| Crystal | Space group | Case | Theory | Mean atomic volume [A^3/atom] | experiment |
|---|---|---|---|---|---|
| Ca2ZnO2ClBr | I4mm | - | GGA-PBEsol | 17 | - |
| Mo₃Co₃Al₂ | R32, rhombohedral | pressurized to 8 GPa | r2SCAN+rVV10 | 13 | - |
| TiAl₅ | Cm, monoclinic | - | GGA-PBEsol | 16 | - |
| Ti₂Ru₃Ni | R3̄m, rhombohedral | - | PET-OMat-S (machine-learned potential) | 15 | - |
| PtAg₃ | Pm3̄m, cubic | - | HSE | 17 | - |
| Pt₂AgIn | P4/mmm, tetragonal | - | HSE | 17 | - |
| BaNiRuGe2 | F222 | - | GGA-PBEsol | 20 | - |
| ordered Hf₀.₂₅Zr₀.₇₅C | Pm3̄m, cubic | - | OFR2 | 13 | - |
| dilead trioxide | P2₁/c, monoclinic | - | SevenNet-l3i5 (machine-learned potential) | 16 | volume 15.28 Å³/atom (diffraction) |
| LiNbRhTl | F4̄3m, cubic | - | DFT-LDA | 15 | - |
| ZrTeHBr | R3m, rhombohedral | - | DFT-LDA | 20 | - |
| Ga₃In₂As₄Sb | Imm2, orthorhombic | - | HSE | 26 | - |
| BeCdO₂ | I4̄2d, tetragonal | pressurized to 1.5 GPa | PET-MAD-S 1.6 (machine-learned potential) | 10 | - |
| K3H2F | Immm | at 4.5 GPa | r²SCAN | 18 | - |
| AlB₂N₂P | I4̄m2, tetragonal | +1.5% uniaxial strain parallel to [001] | PET-OMAD-S (machine-learned potential) | 9 | - |
| CuAuIn₄ | P4/mmm, tetragonal | - | PET-OMat-S (machine-learned potential) | 23 | - |